DFT results

- Ti₃B₂N₂ (R-3m, #166): r2SCAN meta-GGA calculated band gap 0.00 eV
- Cs₄Te₂Se₃S (P1, #1): DD-RSH-CAM with spin-orbit coupling calculated band gap 2.21 eV
- NaBeBr₃ (C2/c, #15): r²SCAN+rVV10 calculated band gap 5.07 eV
- LiCdF₃ (R3c, #161): HSE06 hybrid DFT calculated band gap 5.91 eV
- Cu₂ZrCl₆ (R-3, #148): HSE06 hybrid DFT calculated band gap 2.98 eV
- MgHgO₂ (R-3m, #166): r2SCAN meta-GGA calculated band gap 2.40 eV
- Na₃AgS₂ (Ibam, #72): HSE06 hybrid DFT calculated band gap 3.23 eV
- K₃Si₃B₂O₁₀Cl (C2, #5): HSE06 hybrid DFT calculated band gap 6.67 eV
- Ba2CaPbF8 (P4/mmm): HSE06 hybrid DFT calculated band gap 5.95 eV
- aluminium monoselenide (AlSe) (Pnnm, #58): HSE06 hybrid DFT calculated band gap 2.33 eV
- zinc diiodide (ZnI₂) (I-42d, #122): HSE06 hybrid DFT calculated band gap 3.99 eV [lab value: ZnI2 (I41/acd): band gap = 4.75 eV]
- K₂TeF₆ (P-3, #147): HSE06 hybrid DFT calculated band gap 4.61 eV
- BaSrNH (R3m, #160): DD-r²SCANH with spin-orbit coupling calculated band gap 2.96 eV
- Li₃B₅O₉ (P2₁, #4): HSE06 hybrid DFT calculated band gap 9.98 eV
- LiScCl₄ (P2/m, #10): HSE06 hybrid DFT calculated band gap 4.52 eV
- Sr₂Sb₂O₂Se₃ (C2/m, #12): evGW0 calculated band gap 1.43 eV [lab value: Sr2Sb2O2Se3 (P21/c): band gap = 1.72 eV (powder, diffuse reflectance)]
- Zn₁₇V₆O₃₂ (P-1, #2): HSE06 hybrid DFT calculated band gap 2.99 eV
- Ca5P3H (P63/mcm): HSE06 hybrid DFT calculated band gap 1.33 eV
- chalcopyrite lithium gallium ditelluride (I-42d, #122): PBE0 calculated band gap 3.18 eV [lab value: band gap = 2.31 eV (chalcopyrite)]
- MgNb2O6 (Pbcn): HSE06 hybrid DFT calculated band gap 5.20 eV [lab value: optical gap = 4.2 eV (single crystal, 15 K, optical absorption edge)]
- AgAlGe (Ama2, #40): DFT (PBEsol) calculated band gap 0.00 eV
- Cs2CuSbCl6 (Fm-3m): HSE06 hybrid DFT calculated band gap 1.66 eV [lab value: Cs2CuSbCl6 (double perovskite, Fm-3m): optical gap = 1.5 eV (film, 298 K, direct, UV-Vis Tauc plot)]
- BeSiS (Pnma, #62): HSE06 hybrid DFT calculated band gap 1.78 eV
- lithium rhenate(VII) (LiReO₄) (I4₁/a, #88): HSE06 hybrid DFT calculated band gap 5.08 eV
- In₄N₂S₃ (C2/m, #12): HSE06 hybrid DFT calculated band gap 1.31 eV
- PdGeS (R3): r2SCAN meta-GGA calculated band gap 0.56 eV
- Cs₂Te₃ (Cmc2₁, #36): DD-r²SCANH with spin-orbit coupling calculated band gap 1.47 eV
- O3-NaScO2 (R-3m): HSE06 hybrid DFT calculated band gap 5.83 eV
- RbLi₃Cl₄ (C2/m, #12): HSE06 hybrid DFT calculated band gap 6.78 eV
- molybdomenite (lead(II) selenite): HSE06 hybrid DFT calculated band gap 4.17 eV [lab value: band gap = 3.17 eV]
- Li2SrSi (Pmmn): r2SCAN meta-GGA calculated band gap 0.00 eV
- RuPSe (P2₁/c, #14): HSE06 hybrid DFT calculated band gap 0.82 eV